{"formula": "SrSiO3", "sg": "Pm-3m", "case": "Nb substituting for Si, 7.14% Nb", "xc": "r²SCAN", "remark": "doubtful: the run may have ended in a false, metastable or unconverged electronic or spin state", "calculated widest band gap in the vicinity of the Fermi level [eV]": 3.103, "calculated highest occupied to lowest unoccupied eigenvalue gap [eV]": 0.000}
{"formula": "InAl5N3P3", "sg": "P3m1", "case": "Ge substitutional on P (next to 3 Al and 1 In), on 1 of 12 sublattice sites", "xc": "optB88-vdW", "electronic DOS in a window of about ±0.4 eV centered on the Fermi energy [states/eV per atom]": 0.088}
{"formula": "Cs2HfCl4Br2(001)", "sg": "C2/m", "case": "12.2 Å slab", "xc": "PBEsol", "calculated electronic band gap [eV]": 3.7}
{"formula": "LiCdBO3(110)", "sg": "P-1", "case": "4.4 Å slab", "xc": "HSEsol", "electron affinity (EA) [eV]": 2.4}
{"formula": "LaCu2Sb2Se2O4", "sg": "Fmmm", "case": "Cd substitutional on Cu, on 1 of 6 sublattice sites", "xc": "r2SCAN+rVV10", "remark": "doubtful: the average over energy may be far from the value at the Fermi level itself, and can even change the other way", "electronic DOS in a window of about ±0.4 eV centered on the Fermi energy [states/eV per atom]": 0.205}
{"formula": "ZrTa3W8", "sg": "P3m1", "xc": "r²SCAN", "polycrystalline shear wave velocity [km/s]": 2.331, "elastic Debye temperature θD [K]": 299.5}
{"formula": "LiAuH2", "sg": "R-3m", "xc": "mBEEF", "calculated minimum direct band gap [eV]": 0.953}
{"formula": "ZrNb2Al", "sg": "P4/mmm", "case": "In substitutional on Al, on 1 of 8 sublattice sites", "xc": "PET-OMat-S (machine-learned potential)", "ΔE_sub [eV]": 0.5}
{"formula": "TiGe", "case": "(001)-oriented film, thickness of about 9 Å, with substitution of the outermost Ti by Si", "xc": "MS1", "calculated electronic band gap [eV]": 0.0}
{"formula": "PdSe", "sg": "P42/mmc", "xc": "HSE06", "electronic DOS in a window of about ±0.4 eV centered on the Fermi energy [states/eV per atom]": 0.067}
{"formula": "Pd3Cu", "sg": "P63/mmc", "case": "(10-10) surface, 9.3 Å film", "xc": "LDA", "vacuum work function [eV]": 5.4}
{"formula": "CdI2-type SnSe2", "case": "Zn substitutional on Sn, on 1 of 9 sublattice sites", "xc": "HSE06", "remark": "doubtful: it includes the strain energy of another functional's geometry", "ΔE_sub [eV]": 2.1}
{"formula": "Sc2RhZn", "sg": "Fm-3m", "case": "neutral Rh vacancy, 32-atom cell, from the pure elements", "xc": "PBEsol", "formation enthalpy [eV]": 2.6}
{"formula": "TaRhCuGa", "sg": "F-43m", "case": "neutral Ga antisite on the Cu site, 32-atom supercell", "xc": "r²SCAN", "remark": "doubtful", "cell spin magnetic moment [Bohr magnetons]": 0.444, "maximum site-projected spin moment [Bohr magnetons]": 0.062}
{"formula": "monoclinic NiWO4", "xc": "r²SCAN", "remark": "not the ground state", "maximum site-projected spin moment [Bohr magnetons]": 1.647, "experiment": "ordered moment 2.25 μB (single crystal, for Ni, single-crystal neutron diffraction)"}
{"formula": "ZrTa4C3", "sg": "P63/mmc", "xc": "rSCAN", "electronic DOS in a window of about ±0.4 eV centered on the Fermi energy [states/eV per atom]": 0.460}
{"formula": "TlInSe", "sg": "C2/m", "xc": "r²SCAN", "min. internuclear distance [Å]": 2.811}
{"formula": "Ti6NbMoC4", "sg": "R3m", "case": "neutral Nb antisite on the Ti site (site 2 of 2), 24-atom supercell, referenced to the pure elements", "xc": "MACE-MPA-0 (machine-learned potential)", "formation enthalpy [eV]": 0.3}
{"formula": "LaPtPdIn(11-20)", "sg": "R3m", "case": "9.2 Å slab", "xc": "r2SCAN+SOC", "electronic DOS in a window of about ±0.2 eV centered on the Fermi energy [states/eV per atom]": 0.582}
{"formula": "In3Al2Sb5", "sg": "I-4m2", "case": "(100) surface, 4.5 Å film", "xc": "HSE06", "IP [eV]": 5.2}
{"formula": "CdHgS2", "sg": "P3m1", "xc": "HSE06", "calculated electronic band gap [eV]": 1.1}
{"formula": "ZrFeZn4", "sg": "F-43m", "case": "Ru substitutional on Fe, on 1 of 4 sublattice sites", "xc": "r²SCAN", "ΔE_sub [eV]": -2.1}
{"formula": "Sc2Cu4AlGa5", "sg": "Cmmm", "xc": "HSE06", "ΔEf [eV atom⁻¹]": -0.3}
{"formula": "V4Rh5(100)", "sg": "I4/mmm", "case": "8.0 Å slab", "xc": "r²SCAN", "calculated electronic band gap [eV]": 0.0}
{"formula": "V2MoFe(110)", "sg": "Fm-3m", "case": "4.1 Å slab", "xc": "PBEsol", "calculated electronic band gap [eV]": 0.0}
{"formula": "Ba2TbNbO6(100)", "sg": "I4/m", "case": "5.9 Å slab", "xc": "HISS", "total magnetic moment per atom [Bohr magnetons per atom]": 0.6}
{"formula": "LuMn4Al8", "sg": "C2/m", "case": "Ni substitutional on Al (14-fold site), on 1 of 16 sublattice sites", "xc": "HSE06", "electronic DOS in a window of about ±0.4 eV centered on the Fermi energy [states/eV per atom]": 0.380}
{"formula": "SrAu10Zn2", "sg": "P-1", "case": "neutral Zn interstitial, 26-atom supercell, referenced to the pure elements", "xc": "LDA", "remark": "doubtful: it includes the strain energy of another functional's geometry", "formation enthalpy [eV]": 0.2}
{"formula": "Mn3Fe3Ni4(110)", "sg": "P4/mmm", "case": "5.2 Å slab", "xc": "PBEsol", "electronic DOS in a window of about ±0.2 eV centered on the Fermi energy [states/eV per atom]": 1.012, "spin polarization P close to the Fermi level [%]": -21.28, "maximum site-projected spin moment [Bohr magnetons]": 3.762}
{"formula": "LuCo2Ge2(100)", "sg": "I4/mmm", "case": "5.8 Å slab", "xc": "HSE06", "electronic DOS in a window of about ±0.2 eV centered on the Fermi energy [states/eV per atom]": 0.429}
{"formula": "Ca4Pt3", "sg": "R-3m", "case": "neutral vacant Pt site (site 2 of 2), 28-atom supercell", "xc": "HSEsol", "electronic DOS in a window of about ±0.4 eV centered on the Fermi energy [states/eV per atom]": 0.342}
{"formula": "FeBiO4", "sg": "I41md", "xc": "HSE06", "total magnetic moment per atom [Bohr magnetons per atom]": 0.5}